{"formula": "Eu₂Cu₉Co₃As₇ (europium copper cobalt arsenide)", "sg": "P6̄", "xc": "PBE+U", "largest local magnetic moment (spin contribution) [μB]": 6.720}
{"formula": "InLiO (indium lithium oxide)", "sg": "P4̄2m", "xc": "DFT (r2SCAN)", "electronic density of states near the Fermi level (within about 0.4 eV) [states/eV per atom]": 0.246}
{"formula": "CsCaBr3", "sg": "P63/mmc", "xc": "DFT (r2SCAN)", "V/N [Å3/atom]": 38.0}
{"formula": "InAlO₃ (indium aluminum oxide)", "sg": "Pm3̄m", "case": "external pressure of 2 GPa", "xc": "DFT (LDA)", "electronic density of states near the Fermi level (within about 0.2 eV) [states/eV per atom]": 0.250}
{"formula": "intermetallic YHf₂Ta", "sg": "Pmm2", "case": "(001)-plane biaxial strain: -2.4%, cell clamped out of plane", "xc": "DFT (PBE)", "calculated energy band gap [eV]": 0.00}
{"formula": "Hf₄P₂Se₃SCl₂", "case": "freestanding sheet", "xc": "HSE06@PBE", "remark": "doubtful", "electron affinity (EA) [eV]": 4.82}
{"formula": "AgIn", "sg": "Pm", "xc": "SevenNet-l3i5 (machine-learned potential)", "V/N [Å3/atom]": 21.6}
{"formula": "Nb3CN2", "sg": "C2/m", "case": "-2.25% biaxial strain in the (001) plane", "xc": "DFT (LDA)", "electronic density of states near the Fermi level (within about 0.4 eV) [states/eV per atom]": 0.413}
{"formula": "RbBiO₂ (rubidium bismuth oxide)", "sg": "R3̄m", "xc": "DFT (PBEsol)", "remark": "doubtful", "harmonic mean of the directional hole effective masses [m_e]": 1.732}
{"formula": "Ta2NbMoCo8", "sg": "P3m1", "case": "+1.6% biaxial strain in the (0001) plane", "xc": "PET-OMat-S (machine-learned potential)", "V/N [Å3/atom]": 12.7}
{"formula": "BiCl3", "case": "sheet", "xc": "optB88-vdW", "calculated minimum vertical band gap [eV]": 3.393}
{"formula": "W₂MoO₉ (tungsten molybdenum oxide)", "sg": "Cmmm", "case": "(010) plane strained biaxially by +1%", "xc": "DFT (PBEsol)", "a-axis length [angstrom]": 7.467, "b-axis lattice constant [angstrom]": 12.73, "c-axis length [angstrom]": 3.834, "theoretical density [g/cc]": 5.535, "⟨d_NN⟩ [angstrom]": 1.906, "shortest W–neighbor distance in the first coordination shell [angstrom]": 1.901}
{"formula": "Pb2BiTaO6", "sg": "R-3", "case": "-2% uniaxial strain along [11-20]", "xc": "HSE06@PBE", "calculated minimum vertical band gap [eV]": 3.017}
{"formula": "NbSTe", "sg": "P6̄m2", "case": "in the TiSTe lattice", "xc": "DFT (r2SCAN)", "electronic density of states near the Fermi level (within about 0.2 eV) [states/eV per atom]": 1.109}
{"formula": "LaMnBiO (lanthanum manganese bismuth oxide)", "sg": "P4/nmm", "case": "external pressure of 4 GPa", "xc": "SCAN", "harmonic mean of the directional hole effective masses [m_e]": 0.383, "largest local magnetic moment (spin contribution) [μB]": 4.045}
{"formula": "ordered Si₀.₅Ge₀.₂₅Sn₀.₂₅", "sg": "P3m1", "case": "+1.5% [0001] uniaxial strain", "xc": "LAK", "remark": "doubtful: the gap is so narrow that the bands may be crossed or inverted", "calculated minimum vertical band gap [eV]": 0.135}
{"formula": "CaCu5-type YCo₅", "case": "-1.5% [0001] uniaxial strain", "xc": "DFT (PBEsol)", "mean lateral strain ε_lat [%]": 0.564}
{"formula": "SiC", "sg": "Amm2", "case": "(001) plane strained biaxially by +3%", "xc": "DFT (PBE)", "calculated energy band gap [eV]": 0.31, "measured": "unstrained SiC (phase not stated): band gap 2.3 eV (298 K, one of two polymorphs)"}
{"formula": "ZnCdSi₂O₆", "sg": "Cm", "case": "(010) plane strained biaxially by -0.75%", "xc": "PET-OMat-S (machine-learned potential)", "strain energy [meV atom⁻¹]": 1.375, "mean biaxial stress (tension positive) [GPa]": -2.971}
{"formula": "Ga6AlP3As4", "sg": "R3m", "xc": "GFN1-xTB (tight binding)", "elastic tensor component C44 [GPa]": 29.45, "Hill-averaged Poisson ratio": 0.275, "Vickers hardness (empirical model) [GPa]": 4.973, "speed of sound (longitudinal, polycrystalline) [km/s]": 4.957, "speed of sound (shear waves, polycrystal) [km/s]": 2.760, "θ_D^el [K]": 321.8}
{"formula": "CrCoAs (chromium cobalt arsenide)", "sg": "P4/nmm", "case": "(001)-plane biaxial strain: +4.5%, cell clamped out of plane", "xc": "PET-OMat-S (machine-learned potential)", "strain energy [meV atom⁻¹]": 24.84, "mean biaxial stress (tension positive) [GPa]": 7.139}
{"formula": "WReS₄ (tungsten rhenium sulfide)", "sg": "P6̄m2", "case": "in the WReSe₄ lattice", "xc": "rev-vdW-DF2", "electronic density of states near the Fermi level (within about 0.2 eV) [states/eV per atom]": 0.445}
{"formula": "B4 MgSe", "xc": "MACE-MPA-0 (machine-learned potential)", "V/N [Å3/atom]": 27.1}
{"formula": "cinnabar-type CdTe", "sg": "P3₂21", "xc": "PET-OMat-S (machine-learned potential)", "V/N [Å3/atom]": 32.3, "measured": "CdTe (F-43m): volume 34.01 Å³/atom (diffraction)"}